| compound | symmetry | experiment | theory | remark | result |
|---|---|---|---|---|---|
| NaVF3 | Cc | - | r²SCAN+U | - | formation energy per atom -2.93 eV atom⁻¹ |
| CoLa₂O₄ | I4/mmm | CoLa2O4 (Cmce): volume = 13.50 Å³/atom (diffraction) | PBE+U | - | volume 14.8 Å^3/atom |
| HgAgSBr | P2/m | - | HSE | - | computed band-gap energy 2.29 eV |
| Th₂MnS₅ | C2/c | - | r²SCAN+rVV10 | - | computed minimum direct energy gap 1.60 eV |
| Tl₃Er | Pm3̄m | - | GGA-PBE | - | formation energy per atom -0.18 eV atom⁻¹ |
| CrLi₄N₃ | C2/m | - | r²SCAN | - | net spin moment 0.00 μB/atom |
| 1T-VSeS | - | - | r²SCAN+rVV10 | - | incompressibility 42 GPa |
| NiMn2Cl6 | Pnnm | - | r²SCAN+U | - | computed minimum direct energy gap 2.56 eV |
| IrNaO₃ | Imma | - | r²SCAN | - | density ρ 8.04 g/cm^3; E_coh 4.46 eV atom⁻¹; total DOS at the Fermi energy 0.391 per eV per atom |
| AgNiF3 | R-3 | - | r²SCAN+U | - | density ρ 5.52 g/cm^3; formation energy with respect to competing phases 32 meV atom⁻¹ |
| V₃Ba₂K₂F₁₂ | R3̄ | - | r²SCAN+U | the magnetic order is undecided | net spin moment 0.16 μB/atom |
| ZnNiTi | P6₃/mmc | - | GGA-PBE | - | density ρ 7.02 g/cm^3; formation energy with respect to competing phases 20 meV atom⁻¹; E_coh 4.03 eV atom⁻¹; total DOS at the Fermi energy 0.69 per eV per atom |
| SnLa₂Te₃ | P2₁/m | - | r²SCAN+rVV10 | - | volume 31.7 Å^3/atom |
| NiLiF₄ | C2 | - | r²SCAN+U | - | computed minimum direct energy gap 1.21 eV |
| Pd₃Rh₂Fe₇ | P4̄m2 | - | r²SCAN | - | computed band-gap energy 0.00 eV |
| PdNiO₂ | R3̄m | - | r²SCAN | - | formation energy per atom -0.64 eV atom⁻¹ |
| PdNiMn₂ | I4/mmm | - | GGA-PBE | - | volume 13.2 Å^3/atom |
| Sr2InRuO6 | P21/c | - | a test of r²SCAN's magnetic order (no splitting calculated) | - | average altermagnetic spin splitting (HSE06) 0.000 eV |
| Al₂Rb₂H₃ | C2/m | - | r²SCAN | - | volume 22.6 Å^3/atom |
| Au₃Rb₃Sb₂ | R3̄m | - | r²SCAN+rVV10 | - | net spin moment 0.00 μB/atom |
| Na₄P₂S₇ | Fmm2 | - | HSE | - | computed minimum direct energy gap 3.36 eV |
| ZrCa₂TeO₆ | R3 | - | r²SCAN | - | volume 13.7 Å^3/atom |
| In₂Ni₃Ce | P6/mmm | - | GGA-PBE | - | maximum local magnetic moment 1.04 μ_B; μ0M 0.04 T; modulus of the electron spin polarization P(EF) 24 %; magnetic energy difference ΔE = E_other − EFM (lowest-energy other order) 0.0 meV per magnetic atom |
| SnCs₂O₂Se | Cmcm | - | r²SCAN | - | clamped-ion permittivity ε∞ computed with the r2SCAN functional 3.81 |